First-principles data

When neutral interstitial aluminum in ordered InGa0.5Al0.5O3 [P-6m2, hexagonal] (supercell size: 30 atoms, reference: pure elements) is calculated with DFT-PBE, the defect formation energy is 1.39 eV.

We ran WC on VTaC2 [P4/mmm] (remark: doubtful: it includes the strain energy of another functional's geometry) and found that its formation energy is -0.53 eV/atom.

When the (101) surface plane of Ni2B [I4/mcm, tetragonal] (t_film = 6.4 Å) is calculated with DFT-PBEsol, the specific surface energy is 2.68 J/m².

We ran PET-OMat-S (machine-learned potential) on La2Ni2In [P4/mbm, tetragonal] and found that its atomic volume is 22.7 Å³/atom.

We ran DFT-PBE on a (110) surface slab of CoAl (≈10 Å thick, Al → Ti substitution at the outermost Al sites) and found that its N(E) within ~0.2 eV of EF is 0.880 states/eV per atom.

We ran DFT-PBEsol on a neutral vacancy on the hafnium sublattice in FeB-type HfSi [Pnma, orthorhombic] (periodic cell with 32 atoms) and found that its average outward relaxation of the first-neighbor shell around the defect is -0.083 Å and its max. displacement of host atoms is 0.118 Å.

When a neutral vacancy on the tellurium sublattice (6-fold site) in a sheet of Sb2Te3 (periodic cell with 35 atoms) is calculated with DFT-HSE06 (remark: doubtful: the step to a band edge, which was taken from another method's bands, may not hold here), the electron affinity is 4.34 eV.

When ordered Sn0.5Ge0.25Si0.25 [C2/m, monoclinic] is calculated with DFT-PBE, the formation energy is 0.10 eV/atom.

We ran DFT-PBE on a sheet of W2Se3Te [C2/m] (1 layer) (remark: doubtful: it includes the strain energy of another functional's geometry) and found that its formation energy is -0.39 eV/atom.

We ran rev-vdW-DF2 on a two-dimensional (2D) nanosheet of LiSbO2 [P4mm, tetragonal] (1 ML) and found that its reciprocal of the direction-averaged inverse hole effective mass is 0.727 m0.

When the (100) surface plane of CsCNS [Pnma, orthorhombic] (t_film = 15.9 Å) is calculated with DFT-r2SCAN, the calculated bandgap is 4.84 eV.

When a two-dimensional (2D) nanosheet of rhombohedral MoSe2 (2-layer-thick film) is calculated with HSE06@PBE (remark: doubtful: the step to a band edge, which was taken from another method's bands, may not hold here), the ionization potential is 5.29 eV.

When CrB-type NiB is calculated with DFT-PBEsol, the N(E) within ~0.4 eV of EF is 0.310 states/eV per atom.

We ran DFT-PBE on Zn substituting for Cu in InCu3O2 [R-3m] (1 in 12) and found that its N(E) within ~0.4 eV of EF is 0.174 states/eV per atom.

We ran DFT-PBEsol on In5GaP3As3 [Cm] and found that its formation energy is -0.20 eV/atom.

We ran DFT-PBEsol on iron-site manganese (site 1 of 2) in Fe2W Laves phase (dopant: Mn, 12.5%) (remark: doubtful) and found that its lattice parameter a is 4.635 Å, its unit-cell parameter c is 7.617 Å, its average nearest-neighbor distance at the 6-coordinate dopant site is 2.347 Å and its relative variation of the volume per atom is 0.295 %.

We ran MACE-MPA-0+D3(BJ) (machine-learned potential) on beta-TaNO and found that its atomic volume is 10.7 Å³/atom. Experimentally, it has a volume of 10.66 Å³/atom (diffraction).

We ran PET-OMAD-S (machine-learned potential) on silicon-site aluminum in ordered Ge0.75Si0.25 [R-3m, rhombohedral] (site fraction 1/8) and found that its energy of substitution is 0.30 eV.

We ran PET-OMat-S+D3(BJ) (machine-learned potential) on Zn2PBr [R3m, rhombohedral] and found that its compression modulus is 36 GPa.

When a two-dimensional (2D) nanosheet of HfSTe is calculated with DFT-PBE (remark: doubtful), the work function is 4.74 eV.

When a two-dimensional (2D) nanosheet of 3R-InSe (1 ML) is calculated with PBE+D3(BJ), the average nearest-neighbour interatomic distance is 2.661 Å, the height difference Δz between the highest and lowest atoms is 5.385 Å and the lattice parameter a is 4.027 Å.

We ran PBE+D3(BJ) on a neutral indium antisite on the gallium site in ordered In0.5Ga0.5N [P3m1, trigonal] (supercell size: 36 atoms, reference: pure elements) (remark: doubtful: it includes the strain energy of another functional's geometry) and found that its defect formation energy is 1.13 eV.

When CdInGaO4 [Imma] is calculated with DFT-PBE, the compression modulus is 137 GPa.

When the (100) surface plane of LiCuIn4 [I422, tetragonal] (t_film = 6.7 Å) is calculated with DFT-PBE (remark: doubtful), the N(E) within ~0.2 eV of EF is 0.394 states/eV per atom.

We ran r2SCAN+rVV10 on ordered Sn0.5Si0.25Ge0.25S2 [C2, monoclinic] and found that its reciprocal of the direction-averaged inverse hole effective mass is 0.976 m0.

When the (110) surface plane of CsCl-type RuAl (t_film = 6.4 Å) is calculated with DFT-PBE, the average nearest-neighbour interatomic distance is 2.581 Å, the film thickness (nucleus to nucleus) is 4.214 Å and the shortest interatomic distance is 2.575 Å.

When the (001) surface plane of Cu2NiSn [Cmcm, orthorhombic] (t_film = 8.7 Å) is calculated with BLYP, the work function is 4.13 eV.

We ran optB88-vdW on a neutral vacancy on the gold sublattice (next to 6 Ag and 6 Au) in Ag3Au5 [I4/mmm, tetragonal] (Au-rich environment, 32 atoms per supercell) (remark: doubtful: it includes the strain energy of another functional's geometry) and found that its defect formation energy is 0.80 eV.

We ran DFT-r2SCAN on WTaS3Se [Pm, monoclinic] and found that its N(E) within ~0.4 eV of EF is 0.390 states/eV per atom.

When the (10-10) surface plane of Pb6S5Se [P-3m1, trigonal] (t_film = 7.3 Å) is calculated with DFT-PBEsol, the average nearest-neighbour interatomic distance is 2.717 Å, the film thickness (nucleus to nucleus) is 6.224 Å and the shortest interatomic distance is 2.680 Å.

When Hf4Nb2C3N3 [Pm, monoclinic] is calculated with DFT-PBEsol, the formation energy is -1.40 eV/atom.

When selenium-site bismuth in ordered InTe0.25Se0.25S0.5 [P3m1, trigonal] (site fraction 1/4) is calculated with PBE+D3(BJ), the energy of substitution is 1.95 eV.